Within GGA-PBE, a (110)-oriented film of Co (with a thickness of about 9 Å) is found to have a net spin moment of 1.68 μB per atom.
cubic perovskite BaRuO3 [Pm-3m] was studied in GGA-PBE (remark: doubtful), where its net spin moment equals 0.36 μB per atom. In the lab, it shows a saturation moment per atom of 0.16 μB (3C cubic perovskite).
Within GGA-PBEsol, Pd4Co2Si3 [Amm2] is found to have a net spin moment of 0.09 μB per atom.
a (010)-oriented orthorhombic CrTiZrN₃ surface [Imm2] (8.8-Å-thick slab) was studied in GGA-PBE, where its net spin moment equals 0.39 μB per atom.
orthorhombic VSn₂MoO₈ [Imm2] was studied in LAK, where its net spin moment equals 0.25 μB per atom.
A (100)-oriented film of RuCo₂ (film thickness ca. 9 Å, Miller–Bravais indices {10-12} in the hexagonal parent, Ir substitution at the outermost Co positions) was studied in GGA-PBEsol (remark: doubtful), where its net spin moment equals 0.69 μB per atom.
Within r²SCAN, a (110)-oriented tetragonal TiTaO₄ surface [I4₁md] (7.1-Å-thick slab) is found to have a net spin moment of 0.05 μB per atom.
Within GGA-PBE, monoclinic Cu₄SeSO₁₀ [Cm] is found to have a net spin moment of 0.03 μB per atom.